DFT results

magnesium zinc oxide (Mg₂Zn₅O₇) in No. 166, point defect Al_Zn (site 2 of 3), 20% Al; AM05 (remark: doubtful); net spin magnetization integrated over the cell: 0.100 μB; maximum local spin moment: 0.022 μB
SnSiO₄ in No. 109; rigid-ion Morse (force field); maximum zone-centre vibrational frequency of the computational cell: 994.3 cm⁻¹
MnK₂GeF₆ in No. 148, point defect Al_Ge, 1 in 4; HSE (remark: doubtful); calculated energy separation between the highest filled and lowest empty states: 0.000 eV; net spin magnetization integrated over the cell: 19 μB
Mo-Ni compound MoNi₄ in No. 87, (101) surface, 8.9 Å film; PET-OMat-S (machine-learned potential); E_surf: 2.76 J/m2
Na3AlF6 in P21/c, Ge substituting for Al, 1 in 4; r2SCAN+rVV10; substitution energy E_sub: 7.28 eV
hafnium silicide (Hf₃Si₂) in No. 127; WC; DOS within ~0.4 eV of E_F: 0.669 states/eV per atom
Fe₂BaP₂O₈ in No. 148; r²SCAN; maximum local spin moment: 3.654 μB [experiment: ordered moment 5 μB (for Fe, powder neutron diffraction)]
Tl₂O₂ClBr in No. 25, sheet, 2 layers; r2SCAN+D3(BJ); CBM effective mass: 0.29 m0